## trigonal Sr$_3$Ga$_3$Ge$_2$TaO$_{14}$ (P321), +3% (0001) biaxial strain
hybrid DFT (HSE06) results
calculated lowest direct bandgap: 5.244 eV
ΔE vs. the undeformed cell: 11.74 meV atom⁻¹
average in-plane normal stress (+ tensile, − compressive): 4.431 GPa

## trigonal ZrTaSe$_2$Te$_2$ (P-3m1), at 0.5 GPa
r2SCAN+D3(BJ) results
volume per atom: 25.7 Å³/atom

## TiCu3 (Pm-3m), on the lattice of TiPd3
PBEsol+DMFT results
largest persistent d-electron local moment in the paramagnet: 0.969 μ_B
instantaneous d-shell moment (maximum over sites): 1.849 μ_B
QP mass enhancement: 1.590

## tetragonal MnNi$_6$In (P4/mmm)
DFT (PBEsol) results
density of states within about 0.2 eV of the Fermi energy: 1.061 states/eV per atom
spin polarization ratio near the Fermi energy: -9.56 %
maximum atom-resolved spin moment: 3.026 μ_B
MAE per atom (> 0 for easy axis): 0.013 meV atom⁻¹
volumetric magnetocrystalline anisotropy K$_{mc}$ (positive for easy axis, negative for easy plane): 0.178 MJ/m³
orbital moment of the most magnetic element: 0.017 μ_B

## monoclinic C$_6$H$_{10}$Se$_6$ (C2), at 6 GPa
HSE06+D3(BJ) results
calculated lowest direct bandgap: 1.932 eV

## cubic FeGa (Pm-3m)
DFT (PBEsol) results
θ$_D$ from elastic constants: 469.7 K

## 1T-silicon ditelluride (P-3m1)
r2SCAN+D3(BJ) results
density of states within about 0.2 eV of the Fermi energy: 0.396 states/eV per atom
average v$_F$: 5.184 10⁵ m/s

## Nb3WCo2Si4 (C2)
N12 results
density of states within about 0.2 eV of the Fermi energy: 0.551 states/eV per atom

## trigonal Mg$_2$Al$_2$Se$_3$Te$_2$ (P-3m1)
PBEsol+D3(BJ) results
calculated lowest direct bandgap: 2.104 eV

## monoclinic Sr$_4$CrFeO$_6$ (C2/m), uniaxially strained by +1.6% along [001], zero transverse strain
DFT (PBEsol) results
remark: doubtful
ΔE vs. the undeformed cell: 2.144 meV atom⁻¹
uniaxial stress (tension positive): 3.079 GPa

## orthorhombic MgZnGa$_2$Al$_2$O$_8$ (Imm2), -1.5% (001) biaxial strain
evGW0@r2SCAN results
strong-absorption edge at α = 10 × 10⁴ cm⁻¹: 7.219 eV
R(589 nm): 6.761 %
index of refraction at 589 nm: 1.703
absorption index k at 589 nm: 0.000
index of refraction at 193 nm: 1.928
absorption index k at 193 nm: 0.003

## L12 FePt3 (Pm-3m), +1.6% biaxial strain in the (001) plane
MEAM (force field) results
remark: not the ground state
volume per atom: 14.3 Å³/atom
lab value: unstrained FePt3 (Pm-3m): volume 14.42 Å³/atom (diffraction)

## zinc-blende SiGe (F-43m)
rSCAN results
calculated lowest direct bandgap: 2.077 eV

## trigonal NdAlSi$_2$ (P-3m1), +1.6% (0001) biaxial strain
GAM results
volume per atom: 20.5 Å³/atom

## CuCoCl3I (P1)
PET-OMat-S (machine-learned potential) results
formation energy per atom: -0.62 eV atom⁻¹

## trigonal V$_2$Cu (P-3m1)
DFT (r2SCAN) results
ρ: 7.157 g/cc
mean NN distance: 2.537 Å
unit-cell parameter a: 4.179 Å
c-axis lattice parameter: 5.076 Å
mean distance d$_{avg}$ of the 8 nearest atoms from the Cu site: 2.558 Å

## tetragonal Ni$_2$Al$_3$ (I4/mmm)
EAM (force field) results
remark: doubtful: it relaxed to a cell whose proportions differ from the given one's by over 8%
volume per atom: 12.2 Å³/atom

## K4HF3 (Pm-3m)
PET-MAD-S 1.6 (machine-learned potential) results
G$_{VRH}$: 18.86 GPa
VRH Young's modulus: 46.48 GPa
elastic stiffness coefficient c$_{11}$: 65.64 GPa
elastic stiffness coefficient c$_{12}$: 10.62 GPa
elastic stiffness coefficient c$_{44}$: 14.58 GPa
polycrystalline Poisson's ratio ν (Hill average): 0.233

## orthorhombic ZrV$_2$S (Cmcm)
PET-OMat-S (machine-learned potential) results
lowest q = 0 optical phonon frequency ν$_{opt}$ (minus sign if imaginary): 135.4 cm⁻¹

## tetragonal Ni$_6$AgAu (P4/mmm), FM
WC results
net spin moment: 0.41 μ_B/atom

## hexagonal Ti$_3$AlC$_2$ (titanium aluminum carbide 312) (P6$_3$/mmc)
r2SCAN+D3(BJ) results
density of states within about 0.4 eV of the Fermi energy: 0.293 states/eV per atom

## tetragonal LaAgTiO$_4$ (P4/nmm), at 12 GPa
DFT (r2SCAN) results
orientationally averaged effective hole mass (harmonic average): 1.141 m0

## tetragonal Hf$_5$AgIn$_4$ (P4/mmm)
hybrid DFT (HSE06) results
remark: doubtful: it includes the strain energy of another functional's geometry
formation energy per atom: -0.17 eV atom⁻¹

## HoOF (R-3m)
TASK results
net spin moment: 1.33 μ_B/atom